First-principles data

We ran evGW@r²SCAN on MgZn3O4 [I-42m] (-0.5% uniaxial strain along [100]) and found that its computed band gap is 4.14 eV. Experimentally, MgZn3O4 (alloy, P63mc) has a band gap of 3.83 eV (film, optical absorption).
When Na3H2F [I4/mmm, #139] is calculated with r2SCAN, the density is 1.905 g/cm³, the mean distance to the nearest neighbour is 2.332 Å and the mean distance from Na to its 6 nearest neighbours is 2.356 Å.
We ran PBEsol on strontium chromium niobium oxide (Sr2CrNbO6) [C2/m, #12] (remark: not the ground state) and found that its magnetic moment is 0.30 μB per atom.
We ran MACE-MPA-0 (machine-learned potential) on indium telluride (In2Te) [R-3m, #166] (under 6 GPa pressure) and found that its volume is 27.4 Å³ per atom.
When TeO3 [R-3c] (+3% uniaxial strain along [0001]) is calculated with HSE06, the computed smallest direct gap is 2.630 eV.
When Cs2KMoI6 [Fm-3m] is calculated with r2SCAN, the largest spin moment on one atom is 2.534 μB.
We ran PET-MAD-S 1.6 (machine-learned potential) on intermetallic RhCu2Ga [P4/mmm, #123] (remark: without LO-TO splitting) and found that its highest zone-center phonon is 241 cm⁻¹.
When intermetallic Pd4CuIn3 [P4/mmm, #123] (lattice parameters set to Pd4CuAl3 values) is calculated with r²SCAN+SOC, the density of states within about 0.2 eV of the Fermi level is 0.290 states/eV per atom.
We ran HISS on ZrFe4Au [F-43m] and found that its magnetic moment is 1.76 μB per atom.
We ran vdW-DF-cx on PoGa2S4 [I4/m, #87] (+1.2% (001) biaxial strain) and found that its computed band gap is 1.54 eV.
When Al5P2AsN2 [I-4m2, #119] (under 1.5 GPa pressure) is calculated with LDA, the computed band gap is 1.03 eV.
We ran rev-vdW-DF2 on zirconium tantalum vanadium germanide (Zr3TaV4Ge4) [I4mm, #107] and found that its formation energy is -0.57 eV per atom.